Q: What does SevenNet-0 (machine-learned potential) give for Si<sub>2</sub>CGe (Pm, monoclinic) (at 4.5 GPa) (remark: doubtful: it relaxed to a cell whose proportions differ from the given one's by over 8%)?
A: The volume is 14.8 Å³ per atom.

Task: estimate the r2SCAN result for Ti$_{2}$WNbO$_{8}$ (Immm) (+1.5% [100] uniaxial strain).
Answer: lattice constant a 5.927 Å, lattice constant b 6.601 Å, lattice constant c 6.782 Å, density 6.264 g/cm³, mean distance to the nearest neighbour 1.979 Å and shortest distance from Ti to its first shell of neighbours 1.970 Å

Q: What does r2SCAN give for Sr<sub>6</sub>SnPbO<sub>2</sub> (Fm-3m, cubic) (remark: doubtful: it includes the strain energy of another functional's geometry)?
A: The energy of formation is -1.69 eV per atom.

Task: estimate the PBE result for ordered Cd<sub>0.25</sub>Hg<sub>0.25</sub>Zn<sub>0.5</sub>S (Cm, monoclinic) (-3.6% (010) biaxial strain, out-of-plane dimension fixed).
Answer: hole mass (harmonic mean over directions) 0.349 m_e, energy relative to the unstrained cell 28.99 meV/atom and mean in-plane stress, positive in tension -5.721 GPa

Task: estimate the HSE06 result for Ga<sub>2</sub>AlBN<sub>4</sub> (Cm, monoclinic) (at 6 GPa).
Answer: calculated band gap 3.00 eV

Task: estimate the optB86b-vdW result for Ti<sub>5</sub>C<sub>2</sub>N<sub>3</sub> (I4/mmm, tetragonal) ((110)-plane biaxial strain: +1%).
Answer: density of states within about 0.2 eV of the Fermi level 0.347 states/eV per atom

Task: estimate the SevenNet-0 (machine-learned potential) result for AgAsO<sub>2</sub> (C2/m, monoclinic).
Answer: volume 17.4 Å³ per atom

Q: What does PBE give for NaSn<sub>3</sub> (Pm-3m, cubic) (uniaxially strained by -1.2% along [001])?
A: The density of states within about 0.2 eV of the Fermi level is 0.431 states/eV per atom.

Task: estimate the MACE-MPA-0 (machine-learned potential) result for MgZn<sub>2</sub>O<sub>3</sub> (P6<sub>3</sub>mc, hexagonal) (in the unit cell of CdZn<sub>2</sub>O<sub>3</sub>).
Answer: bulk modulus 66 GPa

Task: estimate the PBEsol result for L10 NiFe (P4/mmm) (at 3 GPa).
Answer: density of states within about 0.2 eV of the Fermi level 0.635 states/eV per atom, mean Fermi velocity 4.555 10⁵ m/s, spin polarisation near the Fermi level -27.71 % and largest spin moment on one atom 2.504 μB
In experiments on Fe0.5Ni0.5 (alloy, Fm-3m) at ambient pressure, the ordered moment is 2.54 μB (single crystal, for Fe, 300 K, disordered, neutron scattering).

Task: estimate the PET-OMat-S (machine-learned potential) result for Pt<sub>2</sub>SiO<sub>4</sub> (Fd-3m, cubic).
Answer: volume 11.9 Å³ per atom

Q: What does vdW-DF2 give for fluorite-type CoSi2 (Fm-3m) (+1.6% biaxial strain in the (001) plane, other dimensions held)?
A: The lowest optical phonon at the zone centre (negative if imaginary) is 253.3 cm⁻¹.

Task: estimate the HSE06@PBE result for Zr<sub>3</sub>GeO<sub>8</sub> (I-42m, tetragonal).
Answer: calculated band gap 6.05 eV

Q: What does PBE+D3(BJ) give for CdCl<sub>2</sub> (R-3m, rhombohedral) ((0001)-plane biaxial strain: +1%)?
A: The static permittivity is 7.2.

Task: estimate the PBE result for ordered VGe<sub>0.5</sub>Sn<sub>0.5</sub> (R3m, rhombohedral).
Answer: elastic constant C44 3.15 GPa

Q: What does LDA give for Li<sub>8</sub>PbGeO<sub>8</sub> (Amm2, orthorhombic) (remark: doubtful)?
A: The hole mass (harmonic mean over directions) is 1.329 m_e.

Task: estimate the PBE result for Mg<sub>3</sub>Bi<sub>2</sub> (P-3m1, trigonal) (in the unit cell of Mg<sub>3</sub>Sb<sub>2</sub>) (remark: doubtful).
Answer: elastic constant C44 21.43 GPa, Poisson's ratio (Hill average) 0.351, longitudinal speed of sound in a polycrystal 3.523 km/s, transverse speed of sound in a polycrystal 1.687 km/s and elastic Debye temperature 188.4 K
When unstrained Mg3Bi2 (P-3m1) is measured, the longitudinal speed of sound is 3.12 km/s (polycrystal, resonant ultrasound spectroscopy), the transverse speed of sound is 1.52 km/s and the Debye temperature is 175 K (single crystal, calorimetric, T^3 term of low-temperature heat capacity).

Task: estimate the SevenNet-l3i5 (machine-learned potential) result for rock-salt MgS.
Answer: shear modulus (Hill average) 43.07 GPa, Young's modulus (Hill average) 107.9 GPa, elastic constant C11 122.6 GPa, elastic constant C12 47.62 GPa, elastic constant C44 47.25 GPa and Poisson's ratio (Hill average) 0.252

Q: What does HSE06@PBE give for InGa<sub>5</sub>N<sub>6</sub> (P31m, trigonal)?
A: The calculated band gap is 2.60 eV.

Task: estimate the PBEsol result for CaCoNiP2 (I-4m2) (+3.6% uniaxial strain along [001]).
Answer: density of states within about 0.2 eV of the Fermi level 0.713 states/eV per atom, spin polarisation near the Fermi level -31.26 %, largest spin moment on one atom 0.605 μB, energy relative to the unstrained cell 8.134 meV/atom and uniaxial stress, positive in tension 4.904 GPa

Q: What does MACE-MPA-0 (machine-learned potential) give for Sn<sub>5</sub>C<sub>3</sub> (P-43m, cubic) (remark: without LO-TO splitting)?
A: The top optical phonon is 503 cm⁻¹.

Q: What does optB88-vdW give for TaWS<sub>4</sub> (P-6m2, hexagonal) ((0001)-plane biaxial strain: -0.5%)?
A: The density of states within about 0.2 eV of the Fermi level is 0.399 states/eV per atom, the energy relative to the unstrained cell is 0.874 meV/atom and the mean in-plane stress, positive in tension is -1.421 GPa.

Task: estimate the GFN1-xTB (tight binding) result for In<sub>2</sub>GaP<sub>2</sub>As (P3m1, trigonal).
Answer: elastic constant C44 16.18 GPa, Poisson's ratio (Hill average) 0.343, Vickers hardness (empirical estimate) 3.399 GPa, longitudinal speed of sound in a polycrystal 4.439 km/s, transverse speed of sound in a polycrystal 2.169 km/s and elastic Debye temperature 247.3 K

Task: estimate the GFN1-xTB (tight binding) result for CSi<sub>9</sub> (R3m, rhombohedral).
Answer: elastic constant C11 12.89 GPa, elastic constant C12 244.7 GPa, elastic constant C13 68.60 GPa, elastic constant C33 203.6 GPa and elastic constant C44 15.53 GPa

Task: estimate the PBEsol result for γ-TiAl (P4/mmm, tetragonal) ((100)-plane biaxial strain: -1.2%) (remark: without LO-TO splitting).
Answer: top optical phonon 321 cm⁻¹

Q: What does EAM (force field) give for PtAgCuAl (Pmmm) (remark: doubtful: it relaxed to a cell whose proportions differ from the given one's by over 8%)?
A: The lowest optical phonon at the zone centre (negative if imaginary) is 106.7 cm⁻¹.

Q: What does LDA give for La<sub>2</sub>LuNbO<sub>7</sub> (Ama2, orthorhombic)?
A: The volume is 13.4 Å³ per atom.

Q: What does SevenNet-l3i5 (machine-learned potential) give for MnTe (Fm-3m) (remark: not the ground state; without LO-TO splitting)?
A: The top optical phonon is 131 cm⁻¹.
As measured, MnTe (F-43m) has a highest zone-centre phonon of 190 cm⁻¹ (film, 17 K, Raman scattering).

Q: What does MACE-MPA-0 (machine-learned potential) give for Ti2HfCN2 (P3m1)?
A: The volume is 10.6 Å³ per atom.

Q: What does optB88-vdW give for ordered Hf<sub>0.5</sub>Zr<sub>0.5</sub>Cl<sub>4</sub> (P2, monoclinic)?
A: The volume is 26.6 Å³ per atom.

Q: What does PBE give for HfTi<sub>2</sub>VO<sub>8</sub> (Pmmm, orthorhombic) (uniaxially strained by +2% along [001], zero transverse strain)?
A: The mean distance to the nearest neighbour is 1.975 Å, the shortest distance from O to its first shell of neighbours is 1.927 Å and the longest distance from O to its first shell of neighbours is 2.114 Å.

Q: What does PBE give for GaAlAsBi (Pmm2, orthorhombic) (uniaxially strained by -1% along [001])?
A: The longest distance from As to its first shell of neighbours is 2.562 Å and the mean transverse strain is 0.314 %.